crystal & space group & system & theory & remark & result & expt. \\
\hline
tetragonal Ga$_{2}$IrMn$_{2}$PtRh$_{2}$ & P-4m2 & - & N12 & - & net spin moment 1.1 μB/atom & - \\
orthorhombic GdGePd$_{2}$Si & Cmcm & - & DFT-r2SCAN & - & volume per atom 18 Å³/atom & - \\
trigonal Au$_{2}$GaScZn$_{2}$(11-20) slab & P-3m1 & 4.5 Å thick & DFT-HSE06 & - & E$_{vac}$ − E$_{F}$ 4.1 eV & - \\
BiNbO4 & P-1 & H substituting for O (site 8 of 8), 3.12% H & vdW-DF-cx & - & theoretical width of the largest electronic gap close to E$_{F}$ 2.337 eV; theoretical energy separation between the highest filled and lowest empty states 0.000 eV & BiNbO4 (P-1): optical gap = 3.36 eV (at an unstated temperature, by diffuse reflectance, on a polycrystal) \\
orthorhombic AlIn$_{5}$P$_{6}$ & Pmm2 & neutral $\mathrm{Al_{In}}$ (site 3 of 3), pure-element reservoirs, 24-atom supercell & DFT-PBEsol & - & ΔE$_{f}$ -0.6 eV & - \\
tetragonal Ga$_{8}$RuZr$_{2}$ & P4/mmm & neutral $\mathrm{Ru_{Zr}}$, pure-element reservoirs, 44-atom supercell & DFT-r2SCAN & - & ΔE$_{f}$ 2.9 eV & - \\
TiTa6W5 & Immm & (001) surface, 20.5 Å film & DFT-HSE06 & - & theoretical energy gap 0.0 eV & - \\
CsKNa2Te2 & P4mm & neutral Cs vacancy, 24-atom cell, from the pure elements & MACE-MPA-0 (machine-learned potential) & - & ΔE$_{f}$ 1.9 eV & - \\
tetragonal Al$_{3}$CuP$_{2}$Se$_{2}$ & P-4m2 & $\mathrm{S_{P}}$, 1 of 8 replaced & N12 & doubtful: it includes the strain energy of another functional's geometry & energy of substitution 0.7 eV & - \\
trigonal Al$_{2}$MoTi$_{3}$(10-10) slab & P-3m1 & 11.6 Å thick & DFT-PBEsol & - & DOS within ~0.2 eV of E$_{F}$ 0.753 states/eV per atom & - \\
rhombohedral AuIrNb$_{3}$V$_{3}$ & R3 & - & DFT-PBEsol & - & volume per atom 15 Å³/atom & - \\
monoclinic F$_{2}$H$_{3}$K$_{5}$(110) slab & C2/m & 14.6 Å thick & PBEsol+D3 & - & surface energy 0.6 J m⁻² & - \\
tetragonal Hf$_{5}$In(110) slab & P4/mmm & 4.4 Å thick & DFT-HSE06 & doubtful: it includes the strain energy of another functional's geometry & surface energy 1.5 J m⁻² & - \\
RuPSe & P21/c & - & DFT-HSE06 & doubtful: it includes the strain energy of another functional's geometry & E$_{form}$ -0.6 eV/atom & - \\
cubic Hg$_{3}$MgS$_{4}$ & P-43m & $\mathrm{Cu_{Mg}}$, 1 of 4 replaced & optB88-vdW & doubtful: it includes the strain energy of another functional's geometry & energy of substitution 3.2 eV & - \\
Ra2ScWO6 & Fm-3m & neutral Ra vacancy, 40-atom cell & DFT-HSE06 & - & DOS within ~0.4 eV of E$_{F}$ 0.194 states/eV per atom & - \\
cubic Ag$_{4}$O$_{4}$STe & P2$_{1}$3 & $\mathrm{Cu_{Ag}}$ (3-fold site), 1 of 16 replaced & r2SCAN+D3(BJ) & - & energy of substitution 0.4 eV & - \\
rhombohedral Co$_{6}$V$_{7}$(10-11) slab & R-3m & 8.0 Å thick & MACE-MPA-0 (machine-learned potential) & - & surface energy 2.6 J m⁻² & - \\
orthorhombic Ge$_{2}$La$_{3}$Ni$_{2}$(100) slab & Immm & 10.6 Å thick & DFT-PBEsol & - & E$_{vac}$ − E$_{F}$ 3.3 eV & - \\
orthorhombic Ni$_{3}$Y$_{2}$(110) slab & Cmce & 8.8 Å thick & DFT (LDA) & doubtful: it includes the strain energy of another functional's geometry & surface energy 1.8 J m⁻² & - \\
rhombohedral Cd$_{7}$STe$_{6}$ & R3m & $\mathrm{Al_{Cd}}$ (site 5 of 7), 1 of 21 replaced & DFT-PBEsol & - & energy of substitution 0.3 eV & - \\
TiSi2 & P3212 & Mn substituting for Ti, 1 in 9 & DFT-r2SCAN & - & DOS within ~0.4 eV of E$_{F}$ 0.363 states/eV per atom & - \\
monoclinic CFeGe$_{2}$MnSc$_{2}$ & Cm & - & DFT-HSE06 & - & theoretical energy gap 0.0 eV & - \\
CrIr$_{2}$ & - & thin (001)-oriented layer, thickness ≈ 8 Å, indexed as {0001} in the underlying hexagonal cell & HSEsol & - & E$_{vac}$ − E$_{F}$ 5.4 eV & - \\